Calculated properties

Within DFT-r2SCAN, TaCu3 (Fm-3m, no. 225) is found to have a density of 11.86 g/cm³, a mean distance to the nearest neighbour of 2.566 Å, a lattice constant a of 5.926 Å and a mean distance from the Cu site to its 12 nearest neighbours of 2.699 Å.
Within DFT-r2SCAN, ordered YZn2Al0.5Ga1.5 (C222, no. 21) is found to have a density of 6.253 g/cm³, a mean distance to the nearest neighbour of 2.584 Å, a lattice constant a of 5.766 Å, a lattice constant b of 10.84 Å, a lattice constant c of 5.737 Å and a mean distance from Ga to its 4 nearest neighbours of 2.542 Å.
Hf2TiGeO8 (Cmmm, no. 65) was studied in DFT-r2SCAN, where its density equals 7.476 g/cm³, its mean distance to the nearest neighbour equals 1.946 Å, its lattice constant a equals 6.553 Å, its lattice constant b equals 6.647 Å, its lattice constant c equals 6.175 Å and its mean distance from the Ti site to its 6 nearest neighbours equals 1.986 Å.
La2Ga3Ge (Pmm2, no. 25) was studied in DFT-r2SCAN, where its density equals 6.585 g/cm³, its mean distance to the nearest neighbour equals 2.733 Å, its lattice constant a equals 4.267 Å, its lattice constant b equals 4.482 Å, its lattice constant c equals 7.379 Å and its mean distance from the Ga site to its 3 nearest neighbours equals 2.454 Å.
Within DFT-r2SCAN, rock-salt SrO (Fm-3m) (-0.8% biaxial strain in the (001) plane) is found to have a density of 5.069 g/cm³, a mean distance to the nearest neighbour of 2.559 Å, a shortest distance from O to its first shell of neighbours of 2.559 Å, a longest distance from O to its first shell of neighbours of 2.591 Å and a strain normal to the (001) plane of 0.434 %. Measurements on unstrained SrO (rock-salt, Fm-3m) find a density of 5.1 g/cm³.
Within DFT-r2SCAN, Pb2ZnSe2Te (P-3m1, no. 164) is found to have a density of 7.780 g/cm³, a mean distance to the nearest neighbour of 2.952 Å, a lattice constant a of 4.223 Å, a lattice constant c of 10.58 Å and a mean distance from the Zn site to its 6 nearest neighbours of 2.790 Å.
Within DFT-r2SCAN, Ta2MoGa (P4/mmm) is found to have a density of 13.26 g/cm³, a mean distance to the nearest neighbour of 2.786 Å, a lattice constant a of 3.340 Å, a lattice constant c of 5.923 Å and a mean distance from the Ga site to its 14 nearest neighbours of 2.972 Å.
Within DFT-r2SCAN, Mg2ZnAl6 (C2/m, no. 12) is found to have a density of 2.808 g/cm³, a mean distance to the nearest neighbour of 2.659 Å, a lattice constant a of 9.538 Å, a lattice constant b of 5.605 Å, a lattice constant c of 6.152 Å and a β of the conventional cell of 97.15 °.
TaCu5 (P-62m) was studied in DFT-r2SCAN, where its density equals 10.96 g/cm³, its mean distance to the nearest neighbour equals 2.574 Å, its lattice constant a equals 4.484 Å, its lattice constant c equals 4.341 Å and its mean distance from the Cu site to its 12 nearest neighbours equals 2.610 Å.
Al4GaN5 (Immm) was studied in DFT-HSE06, where its density equals 4.883 g/cm³, its mean distance to the nearest neighbour equals 2.018 Å, its lattice constant a equals 2.876 Å, its lattice constant b equals 4.068 Å, its lattice constant c equals 14.39 Å and its mean distance from the Al site to its 6 nearest neighbours equals 2.028 Å.
ordered ZnCuAs0.75P0.25 (I4mm, no. 107) was studied in DFT-PBEsol, where its density equals 7.199 g/cm³, its mean distance to the nearest neighbour equals 2.432 Å, its lattice constant a equals 5.581 Å, its lattice constant c equals 11.43 Å and its mean distance from the Zn site to its 9 nearest neighbours equals 2.680 Å.
Within DFT-r2SCAN, Ga2O3 (gallium(III) oxide) (R3m, no. 160) is found to have a density of 6.110 g/cm³, a mean distance to the nearest neighbour of 1.941 Å, a lattice constant a of 3.141 Å, a lattice constant c of 17.89 Å and a shortest distance from Ga to another atom of 1.814 Å. As measured, Ga2O3 (α, R-3c) has a density of 6.4 g/cm³.
Within DFT-r2SCAN, Pd5CdSe (P4/mmm, no. 123) is found to have a density of 10.47 g/cm³, a mean distance to the nearest neighbour of 2.620 Å, a lattice constant a of 4.026 Å, a lattice constant c of 7.078 Å and a mean distance from the Cd site to its 12 nearest neighbours of 2.843 Å. Experiment gives Pd5CdSe (P4/mmm) a = 4.006, c = 7.005 Å (powder XRD).
Within DFT-r2SCAN, ZrNbTi2Si4 (Pm, no. 6) is found to have a density of 5.200 g/cm³, a mean distance to the nearest neighbour of 2.509 Å, a lattice constant a of 5.099 Å, a lattice constant b of 3.693 Å, a lattice constant c of 6.652 Å and a β of the conventional cell of 90.73 °.
TiTaMo2O6 (R3, no. 146) was studied in DFT-r2SCAN, where its density equals 7.946 g/cm³, its mean distance to the nearest neighbour equals 2.047 Å, its lattice constant a equals 4.840 Å, its lattice constant c equals 15.97 Å and its mean distance from the Ta site to its 6 nearest neighbours equals 2.102 Å.
Within DFT-r2SCAN, K2AgAs (Cmcm, no. 63) is found to have a density of 3.646 g/cm³, a mean distance to the nearest neighbour of 2.977 Å, a lattice constant a of 9.989 Å, a lattice constant b of 7.919 Å, a lattice constant c of 6.011 Å and a mean distance from K to its 15 nearest neighbours of 3.725 Å.